DFT results

r²SCAN+rVV10, harmonic run on AgI2Tl (space group I4/mcm) finished: r2SCAN minimum phonon frequency ω_min over cell-doubling modes (< 0 if imaginary) = 21 cm⁻¹, r2SCAN wavenumber of the highest optical mode at Γ excluding the non-analytical term = 133 cm⁻¹, min. optical phonon freq. at Γ (DFT-r2SCAN, neg. if imag.) = 23 cm⁻¹, average phonon frequency (r2SCAN) = 62 cm⁻¹, zero-point energy EZP from r2SCAN phonons = 11.5 meV atom⁻¹, edge wavenumber ratio ν_high/ν_low for the first gap in the r2SCAN lattice vibration spectrum (1 in the absence of a gap) = 1
r²SCAN+rVV10, harmonic run on SnTe2 (space group P-3m1) (remark: relaxed again to a c axis 15% longer than its try's) finished: r2SCAN minimum phonon frequency ω_min over cell-doubling modes (< 0 if imaginary) = 20 cm⁻¹, r2SCAN wavenumber of the highest optical mode at Γ excluding the non-analytical term = 186 cm⁻¹, min. optical phonon freq. at Γ (DFT-r2SCAN, neg. if imag.) = 88 cm⁻¹, average phonon frequency (r2SCAN) = 96 cm⁻¹, zero-point energy EZP from r2SCAN phonons = 17.8 meV atom⁻¹, edge wavenumber ratio ν_high/ν_low for the first gap in the r2SCAN lattice vibration spectrum (1 in the absence of a gap) = 1
r²SCAN+rVV10, harmonic run on CsAgSe (space group P63/mmc) finished: r2SCAN minimum phonon frequency ω_min over cell-doubling modes (< 0 if imaginary) = 26 cm⁻¹, r2SCAN wavenumber of the highest optical mode at Γ excluding the non-analytical term = 150 cm⁻¹, min. optical phonon freq. at Γ (DFT-r2SCAN, neg. if imag.) = 44 cm⁻¹, average phonon frequency (r2SCAN) = 88 cm⁻¹, zero-point energy EZP from r2SCAN phonons = 16.4 meV atom⁻¹, edge wavenumber ratio ν_high/ν_low for the first gap in the r2SCAN lattice vibration spectrum (1 in the absence of a gap) = 1.24
r²SCAN+rVV10, harmonic run on Y2N (space group R-3m) finished: r2SCAN minimum phonon frequency ω_min over cell-doubling modes (< 0 if imaginary) = 41 cm⁻¹, r2SCAN wavenumber of the highest optical mode at Γ excluding the non-analytical term = 384 cm⁻¹, min. optical phonon freq. at Γ (DFT-r2SCAN, neg. if imag.) = 137 cm⁻¹, average phonon frequency (r2SCAN) = 225 cm⁻¹, zero-point energy EZP from r2SCAN phonons = 41.9 meV atom⁻¹, edge wavenumber ratio ν_high/ν_low for the first gap in the r2SCAN lattice vibration spectrum (1 in the absence of a gap) = 1.38
r²SCAN, harmonic run on Au (space group Im-3m) finished: r2SCAN minimum phonon frequency ω_min over cell-doubling modes (< 0 if imaginary) = 1 cm⁻¹, r²SCAN minimum phonon frequency (negative if imaginary, otherwise set to 0) = -13 cm⁻¹, maximum phonon wavenumber at the r2SCAN level = 143 cm⁻¹
r²SCAN+rVV10, harmonic run on Rh2ScTe2Tm (space group I-42d) finished: r2SCAN minimum phonon frequency ω_min over cell-doubling modes (< 0 if imaginary) = 61 cm⁻¹, r2SCAN wavenumber of the highest optical mode at Γ excluding the non-analytical term = 238 cm⁻¹, min. optical phonon freq. at Γ (DFT-r2SCAN, neg. if imag.) = 95 cm⁻¹, average phonon frequency (r2SCAN) = 148 cm⁻¹, zero-point energy EZP from r2SCAN phonons = 27.6 meV atom⁻¹, edge wavenumber ratio ν_high/ν_low for the first gap in the r2SCAN lattice vibration spectrum (1 in the absence of a gap) = 1.14
r²SCAN+rVV10, harmonic run on Cu2HgSSnTe3 (space group Cm) finished: r2SCAN minimum phonon frequency ω_min over cell-doubling modes (< 0 if imaginary) = 24 cm⁻¹, r2SCAN wavenumber of the highest optical mode at Γ excluding the non-analytical term = 296 cm⁻¹, min. optical phonon freq. at Γ (DFT-r2SCAN, neg. if imag.) = 34 cm⁻¹, average phonon frequency (r2SCAN) = 127 cm⁻¹, zero-point energy EZP from r2SCAN phonons = 23.6 meV atom⁻¹, edge wavenumber ratio ν_high/ν_low for the first gap in the r2SCAN lattice vibration spectrum (1 in the absence of a gap) = 1.06
r²SCAN+rVV10, harmonic run on MoTe2 (space group P21/m) finished: r2SCAN minimum phonon frequency ω_min over cell-doubling modes (< 0 if imaginary) = 5 cm⁻¹, r2SCAN wavenumber of the highest optical mode at Γ excluding the non-analytical term = 280 cm⁻¹, min. optical phonon freq. at Γ (DFT-r2SCAN, neg. if imag.) = 7 cm⁻¹, average phonon frequency (r2SCAN) = 149 cm⁻¹, zero-point energy EZP from r2SCAN phonons = 27.8 meV atom⁻¹, edge wavenumber ratio ν_high/ν_low for the first gap in the r2SCAN lattice vibration spectrum (1 in the absence of a gap) = 1.06 [measured: MoTe2 (1T' monolayer, P21/m): highest zone-centre phonon = 271 cm⁻¹ (monolayer, Raman spectroscopy)]